{"compound": "platinum(IV) sulfide (PtS₂)", "space_group": "P3̄m1, no. 164", "system": "-1.6% biaxial strain parallel to (0001)", "method": "LDA", "energy relative to the unstrained cell [meV/atom]": 7.245, "mean in-plane stress, positive in tension [GPa]": -4.364}
{"compound": "BaPbZrNbO₆", "space_group": "F4̄3m, no. 216", "method": "PBEsol", "density of states within about 0.4 eV of the Fermi level [states/eV per atom]": 0.281}
{"compound": "Co-Cu compound CoCu₃", "space_group": "Cmmm, no. 65", "system": "uniaxially strained by +3% along [100], zero transverse strain", "method": "MEAM (force field)", "energy relative to the unstrained cell [meV/atom]": 7.523, "uniaxial stress, positive in tension [GPa]": 6.464}
{"compound": "PbSnSSe", "space_group": "R3m", "method": "PBEsol", "energy relative to the P2/m order [meV/atom]": -10.36}
{"compound": "Nb₂Zr₂N₃ (niobium zirconium nitride)", "space_group": "I4/mmm, no. 139", "method": "AM05", "density of states within about 0.2 eV of the Fermi level [states/eV per atom]": 0.464}
{"compound": "Pt₂PdNiSi₄ (platinum palladium nickel silicide)", "space_group": "Pm, no. 6", "system": "-0.75% biaxial strain parallel to (001)", "method": "PBEsol", "longest distance from Pd to its first shell of neighbours [Å]": 2.870, "strain normal to the (001) plane [%]": 0.777}
{"compound": "KLiO (potassium lithium oxide)", "space_group": "I4/mmm, no. 139", "method": "PBE", "remark": "doubtful", "hole mass (harmonic mean over directions) [m_e]": 4.325}
{"compound": "K₄BeP₂ (potassium beryllium phosphide)", "space_group": "R3̄m, no. 166", "method": "PBEsol+D3", "remark": "doubtful: it includes the strain energy of another functional's geometry", "formation energy [eV per atom]": -0.37}
{"compound": "GaBO2Se", "space_group": "Cc", "system": "on the lattice of GaBO2Te", "method": "PBE", "calculated band gap [eV]": 0.76}
{"compound": "zirconium ditelluride (ZrTe₂)", "space_group": "P6₃/mmc, no. 194", "method": "rVV10", "volume [Å³ per atom]": 32.0}
{"compound": "rutile SnO2", "space_group": "P42/mnm", "method": "HSE06", "calculated smallest direct gap [eV]": 2.658, "lab value": "band gap = 3.54 eV"}
{"compound": "Co-Ti-Al compound CoTiAl₂", "space_group": "P4/mmm, no. 123", "method": "PET-OMat-S (machine-learned potential)", "elastic constant C44 [GPa]": 122.4, "Poisson's ratio (Hill average)": 0.240, "longitudinal speed of sound in a polycrystal [km/s]": 7.070, "transverse speed of sound in a polycrystal [km/s]": 4.135, "elastic Debye temperature [K]": 568.1}
{"compound": "ordered Ba₀.₅Sr₀.₅HfO₃", "space_group": "P4/mmm, no. 123", "system": "+2% biaxial strain parallel to (100)", "method": "GLLB-SC", "electron effective mass [electron masses]": 0.58}
{"compound": "B2 RhAl", "space_group": "Pm-3m", "method": "PBEsol", "bulk modulus [GPa]": 212}
{"compound": "niobia (Nb₂O₅)", "space_group": "I4/mmm, no. 139", "method": "HSE06", "calculated smallest direct gap [eV]": 2.359, "lab value": "Nb2O5 (orthorhombic T-phase, Pbam): band gap = 3.42 eV (powder, UV-vis spectroscopy)"}
{"compound": "CuZnPb₂O₆ (copper zinc lead oxide)", "space_group": "R3, no. 146", "method": "PBE+U", "remark": "doubtful", "density of states within about 0.2 eV of the Fermi level [states/eV per atom]": 0.301, "largest spin moment on one atom [μB]": 0.641}
{"compound": "chalcopyrite BeGeP₂", "system": "uniaxial strain ε = +1.5% along [001]", "method": "RPBE", "energy relative to the unstrained cell [meV/atom]": 1.526, "uniaxial stress, positive in tension [GPa]": 1.874}
{"compound": "TiPtS₂Se₂", "system": "atomically thin sheet, using the SnPtS₂Se₂ cell parameters", "method": "WC", "remark": "doubtful", "ionization energy [eV]": 5.78}
{"compound": "ordered Sn₀.₅Si₁.₅GeC", "space_group": "Cm, no. 8", "method": "PBE", "remark": "doubtful: it includes the strain energy of another functional's geometry", "formation energy [eV per atom]": 0.32}
{"compound": "ordered InP₀.₅Sb₀.₅", "space_group": "P4̄m2, no. 115", "system": "using the In₂PAs cell parameters", "method": "PBEsol+D3(BJ)-ATM", "remark": "without LO-TO splitting", "highest zone-center phonon [cm⁻¹]": 341}
{"compound": "Ge3Si3N8", "space_group": "Pm", "method": "MACE-MPA-0 (machine-learned potential)", "formation energy [eV per atom]": -0.63}
{"compound": "Au-Pb compound AuPb₄", "space_group": "Ccce, no. 68", "method": "PET-MAD-S 1.6 (machine-learned potential)", "volume [Å³ per atom]": 29.6}
{"compound": "K2NaCl3", "space_group": "P-3m1", "system": "P3m1 order with 17% unlike pairs", "method": "SevenNet-l3i5 (machine-learned potential)", "energy relative to the P-3m1 order with 33% unlike pairs [meV/atom]": 0.986}
{"compound": "CuFePt₂F₁₂ (copper iron platinum fluoride)", "space_group": "P1̄, no. 2", "system": "uniaxially strained by -2.25% along [100], zero transverse strain", "method": "MACE-MPA-0 (machine-learned potential)", "energy relative to the unstrained cell [meV/atom]": 1.135, "uniaxial stress, positive in tension [GPa]": -1.140}